Simulation summary

ZrHfS3Se (C2/m), two-dimensional crystal, N = 5 layers; rVV10; theoretical band gap: 0.73 eV
CuS2C2O6F6 (P-1); r2SCAN+D4; theoretical band gap: 0.97 eV
FePd3Cu (Cmcm), (001) surface, 3.9 Å film; GAM; theoretical band gap: 0.00 eV
Zn2Cu2Ca (100) (I4/mmm), 4.1 Å slab; HSEsol; theoretical band gap: 0.00 eV
Ni2PtCo2, (110) surface slab, thickness ≈ 7 Å, indices referred to the ordered cell, Pd substituted for the outermost Pt; BEEF-vdW; theoretical band gap: 0.00 eV
Cr4V5 (100) (I4/mmm), 8.7 Å slab; DFT-LDA; theoretical band gap: 0.00 eV
ReSTe (P-1); HSEsol; theoretical band gap: 1.25 eV
SnMnCs2Te4 (Fddd); HSE06 hybrid DFT; theoretical band gap: 1.18 eV
Sn3Te (110) (P4/mmm), 6.1 Å slab; r2SCAN meta-GGA; theoretical band gap: 0.00 eV
BiF2Cl (001) (Cmcm), 14.3 Å slab; HSE06 hybrid DFT; theoretical band gap: 4.54 eV
TiCuSn4 (P4/mcc); HSE06 hybrid DFT; theoretical band gap: 0.00 eV
VMoTaO6 (P-421m), (101) surface, 8.3 Å film; HSE06 hybrid DFT; theoretical band gap: 0.90 eV
Mo4Se2STe5 (Cm); HSE06@PBE; theoretical band gap: 0.92 eV
Sn2Cu2P3Sb (C2); HSE06 hybrid DFT; theoretical band gap: 0.00 eV
V8Mo (I4/mmm); DFT (PBEsol); theoretical band gap: 0.00 eV
MnMoAs, (110) surface slab, thickness ≈ 8 Å, indices referred to the ordered cell, Ti substituted for the outermost Mn; HSE12s; theoretical band gap: 0.00 eV
PtNbGe (P21/m); r2SCAN+SOC; theoretical band gap: 0.00 eV; vs expt.: PtNbGe (Pnma): band gap = 0 eV (metallic, no gap)
Fe2V3Nb3 (Fmmm); HSE06 hybrid DFT; theoretical band gap: 0.00 eV
TiBaO3 (C2/c); HISS+SOC; theoretical band gap: 6.67 eV; vs expt.: TiBaO3 (P4mm): band gap = 3.55 eV (polycrystal, optical band gap)
CoCuS2, (11-20) surface slab, thickness ≈ 12 Å, indices referred to the ordered cell, Ni substituted for the outermost Co; HSE06 hybrid DFT; theoretical band gap: 0.00 eV
TaTi2Fe (Ama2); AM05; theoretical band gap: 0.00 eV
Al3Rh2Nb (110) (P4/mmm), 6.2 Å slab; HSE06 hybrid DFT; theoretical band gap: 0.00 eV
CrCuSr2O3S (100) (P4/nmm), 3.9 Å slab; HSE06 hybrid DFT; theoretical band gap: 1.01 eV
YScRuAg (P4mm); r2SCAN meta-GGA; theoretical band gap: 0.00 eV
ZnCd7S2Se4Te2 (Imm2); HSE06 hybrid DFT; theoretical band gap: 0.96 eV
AgAuZr2 (100) (I4/mmm), 4.2 Å slab; r2SCAN meta-GGA; theoretical band gap: 0.00 eV
AlZrSc (110) (I4mm), 11.1 Å slab; r2SCAN+SOC; theoretical band gap: 0.00 eV
NiO2 (R-3m), two-dimensional crystal, N = 3 layers; HSE06+D3; theoretical band gap: 2.82 eV
Ni3Ir (P4/mmm); HISS; theoretical band gap: 0.00 eV
BaGa3Al (I4mm), (100) surface, 9.1 Å film; N12; theoretical band gap: 0.00 eV
Ti2HfGeO8 (001) (Immm), 9.8 Å slab; LDA+U; theoretical band gap: 1.78 eV
ZnCr4V5 (101) (P4/mmm), 8.6 Å slab; HSE12s; theoretical band gap: 0.00 eV